PBE+U gives VTl2O2F (C2/m, #12) a largest local magnetic moment (spin contribution) of 1.880 μB. PET-OMat-S (machine-learned potential) gives TiSi3C4 (P3m1, #156) a c44 of 71.62 GPa, a Poisson's ratio (Voigt–Reuss–Hill average) of 0.252, a longitudinal wave speed c_L in a polycrystal of 10.07 km s⁻¹, a transverse sound velocity v_t of the polycrystalline aggregate of 5.801 km s⁻¹ and a Debye temperature from elastic wave velocities of 857.5 K. PET-OMat-S (machine-learned potential) predicts that a sheet of WMoS4 (remark: without LO-TO splitting) has a highest optical phonon frequency at Γ of 447 1/cm. GGA-PBEsol gives CdPb3S4 (R-3m, #166) a ΔH_f of -0.5 eV atom⁻¹. PET-OMat-S (machine-learned potential) gives CrYGe3 (P63/mmc, #194) a ΔH_f of -0.3 eV atom⁻¹. vdW-DF-C09 gives CoFeO2 (P3m1, #156) a density of states N(E) averaged over approximately E_F ± 0.4 eV of 1.065 states/eV per atom, a spin polarization P close to the Fermi level of -66.29 % and a largest local magnetic moment (spin contribution) of 3.620 μB. GGA-PBEsol gives SnGe3Si2As8 (Pm, #6) a ΔH_f of 0.2 eV atom⁻¹. GGA-PBEsol predicts that monoclinic WO3 (P21/c, #14) (biaxial ε_∥ = -2.4%, (100) plane) has a unit-cell parameter a of 7.702 Å, a lattice parameter b of 7.318 Å, a cell length c of 7.511 Å, a ρ of 7.276 g/cc, a mean nearest-neighbour (NN) spacing of 1.814 Å and a shortest center-to-vertex distance in the O coordination polyhedron of 1.788 Å. Measurements on WO3 (monoclinic, P21/c) find a = 7.297, b = 7.528, c = 7.68 Å (powder, P21/n setting, XRD Rietveld refinement, on the paper's own axes). Measurements on unstrained WO3 (monoclinic, P21/c) find a density of 7.2 g/cm³. revPBE gives AlInCu2O4 (P2/m, #10) (remark: doubtful: it includes the strain energy of another functional's geometry) a ΔH_f of -1.4 eV atom⁻¹. PBE+D3(BJ) predicts that AlB7P8 (P-6m2, #187) (under 6 GPa) has a unit-cell parameter a of 6.523 Å, a cell length c of 6.131 Å, a ρ of 2.576 g/cc, a mean nearest-neighbour (NN) spacing of 1.862 Å, a shortest center-to-vertex distance in the B coordination polyhedron of 1.798 Å and a longest B bond length in the first coordination shell of 1.885 Å. GW (G₀W₀@PBE) gives fluorite-type SrCl2 (Fm-3m) (+2% biaxial strain in the (001) plane, other dimensions held) a theoretical E_g (direct) of 7.767 eV. When unstrained SrCl2 (Fm-3m) is measured, the band gap is 7.5 eV (Cl K and L2). r2SCAN+D4 predicts that Zn4MgO5 (I-4m2, #119) (remark: doubtful: it includes the strain energy of another functional's geometry) has a ΔH_f of -1.9 eV atom⁻¹. GGA-PBE gives NbHfCN (P4/mmm, #123) a volume per atom of 12 Å3/atom. GGA-PBE predicts that PbLiN (P42/mmc, #131) (under 1.5 GPa) has a unit-cell parameter a of 3.823 Å, a cell length c of 6.935 Å, a ρ of 7.474 g/cc, a mean nearest-neighbour (NN) spacing of 2.135 Å, a shortest center-to-vertex distance in the Pb coordination polyhedron of 2.581 Å and a longest Pb bond length in the first coordination shell of 2.581 Å. PET-OMAD-S (machine-learned potential) gives R8 Si (R-3) a polycrystalline shear modulus in the Voigt-Reuss-Hill approximation of 41.56 GPa, a VRH Young's modulus of 106.7 GPa, an E − E(diamond structure) of 116.8 meV/atom, a Poisson's ratio (Voigt–Reuss–Hill average) of 0.284, an empirically predicted hardness H_V of 6.276 GPa and a longitudinal wave speed c_L in a polycrystal of 7.217 km s⁻¹. Measurements on Si (Fd-3m) find a shear modulus of 67 GPa (polycrystal, 298 K), a Young's modulus of 165 GPa and a Poisson's ratio of 0.28 (298 K). Measurements on Si (cubic, Fd-3m) find a Knoop hardness of 1150 kgf/mm² (298 K) and a longitudinal speed of sound of 9 km/s. r2SCAN meta-GGA gives In2ScBN4 (P3m1, #156) a ΔH_f of -0.4 eV atom⁻¹. DFT-LDA predicts that In3BiSe2Te4 (Cm, #8) (remark: doubtful) has a density of states N(E) averaged over approximately E_F ± 0.2 eV of 0.231 states/eV per atom. CHGNet 0.3.0+D3(BJ) (machine-learned potential) predicts that CoAgO2 (R-3m, #166) (uniaxial [0001] strain of +1.5%) has a volume per atom of 11 Å3/atom. MACE-MPA-0 (machine-learned potential) gives Al8CuAg3 (C222, #21) a bulk modulus of 86 GPa. GGA-PBE predicts that Nb2RuIrO8 (Cmmm) (+3% uniaxial strain along [010]) has a density of states N(E) averaged over approximately E_F ± 0.4 eV of 0.491 states/eV per atom, a spin polarization P close to the Fermi level of -29.08 %, a largest local magnetic moment (spin contribution) of 0.745 μB, an energy relative to the unstrained structure of 10.78 meV/atom and a σ_uniaxial (tensile > 0) of 10.10 GPa. RPBE predicts that Cu2Ni (Fm-3m, #225) has a theoretical E_gap of 0.0 eV. PET-MAD-S 1.6 (machine-learned potential) gives TaNb6C7 (R-3m) a lowest zone-centre optic mode frequency (negative when imaginary) of 62.23 1/cm. MS2 predicts that Hg2Pt (P4/mmm, #123) has a volume per atom of 22 Å3/atom. As measured, it has a volume of 21.33 Å³/atom (diffraction). GGA-PBEsol gives ZnAu2SiS4 (I-42m, #121) (remark: doubtful: the gap is so narrow that the bands may be inverted) a m_e* of 0.08 m_0.